crystal, symmetry, case, functional, remark, result, measured
NaSeO4, "P-1, No. 2", -, MACE-MPA-0+D3(BJ) (machine-learned potential), -, formation energy -1.12 eV per atom, -
SrTiO3, R3c, -, GGA-PBEsol, doubtful: the cell is unstable against strain in DFT, elastic tensor component C11 127.1 GPa; elastic tensor component C12 288.5 GPa; elastic tensor component C13 78.55 GPa; elastic tensor component C33 272.5 GPa; elastic tensor component C44 44.44 GPa, -
LaAgAuGa2, "P4/nmm, No. 129", -, MACE-MPA-0 (machine-learned potential), without LO-TO splitting, top zone-centre optical mode 194 cm^-1, -
Ga2Al8P4Sb5As, "C2, No. 5", ε_biax = +1% in the (001) plane, CHGNet 0.3.0 (machine-learned potential), -, atomic volume 25.1 Å³ per atom, -
MnNi5Ga4, P4/mmm, on the lattice of MnNi5Al4, PBEsol+DMFT, -, largest long-lived d-shell local moment in the paramagnetic state 3.513 μB; maximum instantaneous local moment of a d shell 3.671 μB, -
SrCaInN, "Cmcm, No. 63", -, GGA-PBEsol, -, D(E) averaged from about 0.2 eV below to about 0.2 eV above EF 0.330 states/eV per atom, -
La3O, "P6322, No. 182", -, HSE06 hybrid DFT, -, calculated bandgap 0.00 eV, -
Ti3Rh6In2Sn, "Immm, No. 71", -, MACE-MPA-0 (machine-learned potential), -, formation energy -0.71 eV per atom, -
YGaN2, "C2/m, No. 12", -, r2SCAN meta-GGA, -, electron effective mass 0.44 m_0, -
YTa3O9, "Pnma, No. 62", -, r2SCAN meta-GGA, -, lowest zone-center optical phonon frequency (negative if imaginary) 40.77 cm^-1; mean electronic dielectric constant ε∞ 5.075; n∞ (orientational average) 2.253, -
Zr2Mn6B, "Fm-3m, No. 225", spin-parallel state, r2SCAN meta-GGA, -, net magnetic moment μ 1.66 μB/atom, -
Li3N, "Pm-3m, No. 221", -, GGA-PBEsol, -, strong-absorption onset (α = 10 μm⁻¹) 2.367 eV; reflectance at 589 nm 24.53 %; n at 589 nm 2.920; extinction coefficient κ (λ = 589 nm) 0.330; n at 193 nm 0.651; extinction coefficient κ (λ = 193 nm) 1.015, Li3N (P6/mmm): refractive index 2.12 (at 589 nm)
K2CuC2O6, "Fdd2, No. 43", -, HSE06 hybrid DFT, -, calculated bandgap 3.84 eV, -
HgGa2O2Se2, "P1, No. 1", -, r2SCAN meta-GGA, -, atomic volume 20.1 Å³ per atom, -
Nb4Mn4Ni4Al3Ga, "P-43m, No. 215", -, GGA-PBEsol, -, length of lattice vector a 5.920 angstrom; D_calc 7.818 g cm⁻³; nearest-neighbor distance averaged over all atoms 2.561 angstrom, -
gamma-SeO2, Pmc21, -3% biaxial strain in the (001) plane, r2SCAN+D3(BJ), -, atomic volume 13.6 Å³ per atom, "unstrained SeO2 (P42/mbc): volume 14.58 Å³/atom (139 K, diffraction)"
Sn4O4TeS3, I4mm, -, rev-vdW-DF2, -, reflectance at 589 nm 54.30 %; n at 589 nm 2.179; extinction coefficient κ (λ = 589 nm) 2.994; n at 193 nm 2.044; extinction coefficient κ (λ = 193 nm) 1.847, -
Lu, P63/mmc, -0.75% uniaxial strain along [11-20], GGA-PBEsol, without LO-TO splitting, top zone-centre optical mode 126 cm^-1, -
Ta2In2C, R-3m, -, PET-OMAD-S (machine-learned potential), -, G_Hill 69.22 GPa; Young's modulus (Voigt–Reuss–Hill average) 177.2 GPa; elastic tensor component C11 218.6 GPa; elastic tensor component C12 72.15 GPa; elastic tensor component C13 89.99 GPa; elastic tensor component C33 277.7 GPa, -
Ca2CoAlO6, "C2/m, No. 12", constrained to the Ca2IrAlO6 lattice, OFR2, -, net magnetic moment μ 0.20 μB/atom, -
Y6NiGe2, P-62m, +2% biaxial strain in the (10-10) plane, DFT-LDA, -, D(E) averaged from about 0.2 eV below to about 0.2 eV above EF 1.391 states/eV per atom, -
Bi2InSbTe6, "Pm, No. 6", -, DFT-LDA, doubtful: it includes the strain energy of another functional's geometry, formation energy -0.17 eV per atom, -
La3Fe2O7, "I4/mmm, No. 139", -, r2SCAN meta-GGA, -, formation energy -2.84 eV per atom, -
SnCd4SeTe4, "I4/mmm, No. 139", -, PET-MAD-S 1.6 (machine-learned potential), -, formation energy -0.42 eV per atom, -
Y2CoCrO6, "R-3, No. 148", constrained to the La2CoCrO6 lattice, r2SCAN meta-GGA, -, net magnetic moment μ 0.56 μB/atom, -
ZnSnBi2, "Pmmn, No. 59", uniaxial strain ∥ [001]: +1%, MACE-MPA-0 (machine-learned potential), -, strain energy per atom 0.216 meV per atom; uniaxial stress σ (positive in tension) 0.253 GPa, -
SnSi7C8, "R3m, No. 160", ε_biax = -1% in the (0001) plane, GGA-PBEsol, -, atomic volume 10.8 Å³ per atom, -
AlBSb2, R3m, -, PET-MAD-S 1.6 (machine-learned potential), -, elastic tensor component C44 35.84 GPa; ν (Hill average) 0.246; estimated Vickers hardness (empirical correlation) 6.193 GPa; longitudinal sound speed in the polycrystalline material 4.957 km s⁻¹; polycrystalline transverse sound velocity 2.876 km s⁻¹; Debye characteristic temperature from elastic data 331.5 K, -
MgCdZn4O6, P3m1, -, HSE06 hybrid DFT, -, atomic volume 12.7 Å³ per atom, -
CCl4, "Fdd2, No. 43", -, DFT-LDA, -, calculated bandgap 4.09 eV, -
MgZn3Hf4N8, C2, -, GGA-PBEsol, -, atomic volume 13.4 Å³ per atom, -
BaSrCrNbO6, "F-43m, No. 216", FM spin arrangement, GAM, -, formation energy -2.33 eV per atom, -